In experiments on GaS (P63/mmc), the band gap is 2.5 eV. We ran Hartree-Fock on β-GaS (space group P63/mmc) and found that its calculated widest band gap in the vicinity of the Fermi level is 7.978 eV and its calculated energy of the lowest unoccupied state relative to the highest occupied state is 7.978 eV.

When Cl substituting for Se (next to 3 Cd and 1 Zn) in MgCd2Zn3Se6 (space group Cm) (8.33% Cl) is calculated with PBEsol, the calculated widest band gap in the vicinity of the Fermi level is 0.933 eV and the calculated energy of the lowest unoccupied state relative to the highest occupied state is 0.000 eV.

When selenium-site iodine (I_Se) (3-fold site) in ScCuSe2 (space group P3m1, No. 156) (1/18 substitution) is calculated with r2SCAN+rVV10+SOC, the calculated widest band gap in the vicinity of the Fermi level is 0.986 eV and the calculated energy of the lowest unoccupied state relative to the highest occupied state is 0.000 eV.

We ran HSE06 on neutral nitrogen on the chlorine site (N_Cl) in CuH3NCl (space group I2_13, No. 199) (48 atoms per supercell) (remark: doubtful) and found that its calculated widest band gap in the vicinity of the Fermi level is 2.271 eV.

We ran DD-RSH-CAM on Sb substituting for Pb in HPb2PF10 (space group P-1) (1 in 4) (remark: doubtful) and found that its calculated widest band gap in the vicinity of the Fermi level is 4.502 eV.

We ran r2SCAN on mercury-site cadmium (Cd_Hg) (site 2 of 2) in Hg2SiTe4 (space group I-4, No. 82) (1/10 substitution) and found that its calculated widest band gap in the vicinity of the Fermi level is 0.917 eV and its calculated energy of the lowest unoccupied state relative to the highest occupied state is 0.917 eV.

Experiment gives undoped YTaO4 (C2/c) a band gap of 5.0 eV (transmittance). When Mn substituting for Ta in M-YTaO4 (space group C2/c) (1 in 4) is calculated with r2SCAN, the calculated widest band gap in the vicinity of the Fermi level is 1.403 eV and the calculated energy of the lowest unoccupied state relative to the highest occupied state is 1.403 eV.

When Ga2Al2NP3 (space group P3m1, No. 156) is calculated with SOGGA11-X, the calculated widest band gap in the vicinity of the Fermi level is 2.661 eV and the calculated energy of the lowest unoccupied state relative to the highest occupied state is 2.661 eV.

We ran HISS on Ga3Al3P5As (space group P2, No. 3) and found that its calculated widest band gap in the vicinity of the Fermi level is 2.450 eV and its calculated energy of the lowest unoccupied state relative to the highest occupied state is 2.450 eV.

In the lab, undoped CaTiO3 (Pnma) shows a band gap of 3.24 eV (powder, diffuse reflectance). When oxygen-site phosphorus (P_O) (5-fold site) in orthorhombic perovskite calcium titanium trioxide (1/24 substitution) is calculated with r2SCAN, the calculated widest band gap in the vicinity of the Fermi level is 0.690 eV and the calculated energy of the lowest unoccupied state relative to the highest occupied state is 0.690 eV.

We ran HSE06 on C substituting for N (7-fold site) in Li4Sr3Si2N6 (space group C2/m) (1 in 18) (remark: doubtful) and found that its calculated widest band gap in the vicinity of the Fermi level is 1.512 eV.

When sulfur-site phosphorus (P_S) (next to 3 Ba and 3 Pb) in BaPb2S3 (space group P-3m1, No. 164) (16.7% P-doped) is calculated with N12 (remark: doubtful: the moment doesn't fit the electron count, so bands are partly filled on this k-mesh), the calculated widest band gap in the vicinity of the Fermi level is 0.982 eV and the calculated energy of the lowest unoccupied state relative to the highest occupied state is 0.000 eV.

When radium-site cesium (Cs_Ra) in RaAl2Te4 (space group I422, No. 97) (1/4 substitution) is calculated with HSE06, the calculated widest band gap in the vicinity of the Fermi level is 2.439 eV and the calculated energy of the lowest unoccupied state relative to the highest occupied state is 0.000 eV.

We ran TASK on KAg3ZrSe4 (space group P-43m, No. 215) and found that its calculated widest band gap in the vicinity of the Fermi level is 2.493 eV and its calculated energy of the lowest unoccupied state relative to the highest occupied state is 2.493 eV.

When neutral rhodium on the antimony site (Rh_Sb) in Nb2Rh2InSb (space group I-42d, No. 122) (24 atoms per supercell) is calculated with HSE06, the calculated widest band gap in the vicinity of the Fermi level is 0.278 eV and the calculated energy of the lowest unoccupied state relative to the highest occupied state is 0.278 eV.

We ran PBEsol on a neutral silicon interstitial (Si_i) in TiSi3O8 (space group P3, No. 143) (36 atoms per supercell) and found that its calculated widest band gap in the vicinity of the Fermi level is 2.594 eV and its calculated energy of the lowest unoccupied state relative to the highest occupied state is 1.215 eV.

Experiment gives TlBr (CsCl type, Pm-3m) a band gap of 2.68 eV (indirect). We ran MVS on thallium monobromide (space group P6_3/mmc, No. 194) and found that its calculated widest band gap in the vicinity of the Fermi level is 2.209 eV and its calculated energy of the lowest unoccupied state relative to the highest occupied state is 2.209 eV.

When silicon-site gallium (Ga_Si) in BaUSi2O8 (space group Cmcm, No. 63) (1/4 substitution) is calculated with DSH, the calculated widest band gap in the vicinity of the Fermi level is 3.204 eV, the calculated energy of the lowest unoccupied state relative to the highest occupied state is 2.558 eV, the net spin magnetization integrated over the cell is 1 μB and the largest local magnetic moment (spin contribution) is 0.403 μB.

We ran LDA on NaLuRuH6 (space group F-43m) and found that its calculated widest band gap in the vicinity of the Fermi level is 2.488 eV and its calculated energy of the lowest unoccupied state relative to the highest occupied state is 2.488 eV.

When As substituting for P in POF (space group P21) (1 in 12) is calculated with LDA, the calculated widest band gap in the vicinity of the Fermi level is 3.577 eV and the calculated energy of the lowest unoccupied state relative to the highest occupied state is 3.577 eV.

We ran HSE06 on calcium-site cobalt (Co_Ca) in brownmillerite-type C2A (1/8 substitution) and found that its calculated widest band gap in the vicinity of the Fermi level is 4.769 eV, its calculated energy of the lowest unoccupied state relative to the highest occupied state is 4.769 eV, its net spin magnetization integrated over the cell is 3 μB and its largest local magnetic moment (spin contribution) is 2.700 μB.

When the neutral oxygen vacancy (V_O) in K2H2MnOF5 (space group P2_1/m, No. 11) (44 atoms per supercell) is calculated with PBEsol (remark: not the ground state), the calculated widest band gap in the vicinity of the Fermi level is 0.604 eV and the calculated energy of the lowest unoccupied state relative to the highest occupied state is 0.112 eV.

We ran HSE06 on caesium nitrite (space group P3_121, No. 152) and found that its calculated widest band gap in the vicinity of the Fermi level is 4.296 eV and its calculated energy of the lowest unoccupied state relative to the highest occupied state is 4.296 eV.

We ran BLYP on tin-site antimony (Sb_Sn) in SnGe5SeTe5 (space group P1, No. 1) (1/4 substitution) and found that its calculated widest band gap in the vicinity of the Fermi level is 0.489 eV and its calculated energy of the lowest unoccupied state relative to the highest occupied state is 0.000 eV.